{"compound": "cubic NaTaO3", "space_group": "Pm-3m", "method": "DFT (PBEsol)", "remark": "doubtful", "mean electron effective mass [electron masses]": 0.39}
{"compound": "ordered In0.5Sc0.5N", "space_group": "P3m1, no. 156", "method": "DFT (PBEsol)", "mean electron effective mass [electron masses]": 0.20}
{"compound": "Ge2SSe", "space_group": "Pmn21", "system": "+3% biaxial strain in the (010) plane, other dimensions held", "method": "rev-vdW-DF2", "mean electron effective mass [electron masses]": 0.27}
{"compound": "cubic perovskite CsMgF3", "method": "PBE+D3(BJ)", "mean electron effective mass [electron masses]": 0.44}
{"compound": "Hf2 O9 Sn1 Sr3", "space_group": "P4/mmm, no. 123", "system": "+3.6% shear, axes [110] and [001]", "method": "DFT (PBE)", "mean electron effective mass [electron masses]": 0.42}
{"compound": "GaAlP2", "space_group": "Cm", "system": "-1.2% uniaxial strain along [010]", "method": "PBEsol+D3", "remark": "doubtful: the k-points may have missed a band edge, or a crossing of bands", "mean electron effective mass [electron masses]": 0.34}
{"compound": "wurtzite AlSb", "method": "GLLB-SC", "remark": "doubtful", "mean electron effective mass [electron masses]": 0.17, "measured": "AlSb (F-43m): electron mass 0.39 m_e (300 K)"}
{"compound": "cubic SrTiO3", "space_group": "Pm-3m, no. 221", "system": "ε_[111] = +1.5%, uniaxial", "method": "DFT (PBE)", "mean electron effective mass [electron masses]": 0.58, "measured": "SrTiO3 (Pm-3m): electron mass 1.8 mₑ (roughly, a density-of-states mass, at light doping, below 9 K, from the electronic specific heat, on Nb-doped single crystals)"}